Simulation summary

ordered Ga0.375Al0.625As (#156), -1.2% (11-20) biaxial strain | DFT (LDA) | hole mass (harmonic mean over directions): 0.210 m_e | energy relative to the unstrained cell: 3.131 meV/atom | mean in-plane stress, positive in tension: -1.893 GPa
La4PO4Cl (#12) | DFT-PBE | density: 5.481 g/cm³ | mean distance to the nearest neighbour: 2.523 Å | lattice constant a: 13.91 Å | lattice constant b: 4.029 Å | lattice constant c: 8.142 Å | β of the conventional cell: 114.3 °
RbCuAlN2 (#115) | DFT (LDA) | density of states within about 0.2 eV of the Fermi level: 0.351 states/eV per atom | spin polarisation near the Fermi level: 30.08 % | largest spin moment on one atom: 0.320 μB
Hf6CN5 (#12) | PET-OMAD-S (machine-learned potential) | shear modulus (Hill average): 162.6 GPa | Young's modulus (Hill average): 403.8 GPa | Poisson's ratio (Hill average): 0.242 | longitudinal speed of sound in a polycrystal: 5.869 km/s | transverse speed of sound in a polycrystal: 3.425 km/s | elastic Debye temperature: 500.9 K
LiBiF6 (#148) | DFT-PBEsol | volume: 13.6 Å³/atom [observed: volume = 13.55 Å³/atom (diffraction)]
GaTe, 2D sheet | DFT-PBEsol | ionization potential: 5.27 eV
ordered GaTe0.5Se0.5 (#160) | optB88-vdW | volume: 29.1 Å³/atom
ordered Hf0.5Zr0.5O2 (#166) | DFT-PBEsol | electron effective mass: 0.81 m_e
CaPbHfTiO6 (#82) | MACE-MPA-0 (machine-learned potential) | volume: 12.8 Å³/atom
GaAl2B3N6 (#156), shear strain of +4.5% between the [11-20] and [1-100] directions | WC | hole mass (harmonic mean over directions): 0.723 m_e | energy relative to the unstrained cell: 7.168 meV/atom | shear stress: 5.916 GPa
HfZrNbN3 (P3m1) | PBE+D3(BJ)-ATM+SOC | density of states within about 0.4 eV of the Fermi level: 0.375 states/eV per atom
ordered Sn0.625Si0.375 (#215) | DFT (LDA) | Vickers hardness (empirical estimate): 5.712 GPa | longitudinal speed of sound in a polycrystal: 4.640 km/s | transverse speed of sound in a polycrystal: 2.720 km/s | elastic Debye temperature: 297.4 K
Sn4Ge3 (#12) | SCAN | density of states within about 0.2 eV of the Fermi level: 0.441 states/eV per atom
Ba4PbSn5O15 (#123) | LAK | electron effective mass: 0.25 m_e
PbSnO2, 2D sheet, uniaxial strain of +0.75% parallel to the shortest primitive vector | DFT-HSE06 (remark: doubtful) | electron affinity: 3.01 eV
NiAs-type NiTe (P63/mmc), +1% biaxial strain in the (0001) plane | DFT-PBEsol | strain normal to the (0001) plane: -0.891 %
Li2BiVO6 (#83), cell parameters taken from Li2BiNbO6 | LAK (remark: doubtful) | density of states within about 0.2 eV of the Fermi level: 0.133 states/eV per atom
ordered Ge0.125Si0.875 (#115), -1% (001) biaxial strain | revPBE | lowest optical phonon at the zone centre (negative if imaginary): 102.0 cm⁻¹
HgBe3S3Se (#156) | MACE-MPA-0 (machine-learned potential) | lowest optical phonon at the zone centre (negative if imaginary): 43.66 cm⁻¹
TiSiO4 (#65) | DFT-PBE | calculated smallest direct gap: 1.106 eV
InAl2P3 (#156) | PET-OMAD-S (machine-learned potential) | volume: 22.0 Å³/atom
Ti4In2CN (#164) | DFT (LDA) | density of states within about 0.2 eV of the Fermi level: 0.401 states/eV per atom
Ag4OI2 (#139), cell parameters taken from Na4OI2 | DFT-PBEsol | mean distance to the nearest neighbour: 2.526 Å | mean distance from the Ag site to its first shell of neighbours: 2.347 Å
PbZrO3 (Amm2) | DFT (LDA) | calculated band gap: 2.55 eV
GaSc2N3 (#164) | DFT-PBE | density: 5.100 g/cm³ | mean distance to the nearest neighbour: 2.210 Å | lattice constant a: 3.161 Å | lattice constant c: 7.588 Å | mean distance from the Ga site to its 6 nearest neighbours: 2.183 Å
CdGe2SnO5 (#156), cell parameters taken from MgGe2SnO5 | DFT (LDA) (remark: doubtful: it relaxed to a cell whose proportions differ from the given one's by over 8%) | calculated band gap: 0.00 eV
Pd2Na (#194), +1.2% (0001) biaxial strain | DFT-PBE | calculated band gap: 0.00 eV
InTe (#187) | PET-OMat-S+D3(BJ) (machine-learned potential) | formation energy: -0.29 eV/atom [observed: InTe (I4/mcm): formation enthalpy = -17.2 kcal/mol (298 K)]
4H-SiC (#186) | DFT-r2SCAN | calculated band gap: 2.63 eV [observed: band gap = 3.23 eV (4H, approximate)]
C15 CaPt2 | TPSS | volume: 18.8 Å³/atom
GaAl2As3 (Cm), Cm order with 44% unlike pairs | DFT-PBE | energy relative to the Cm order with 39% unlike pairs: 0.170 meV/atom
ordered Ta0.5Nb0.5O2 (#65) | DFT-PBE | density of states within about 0.2 eV of the Fermi level: 0.483 states/eV per atom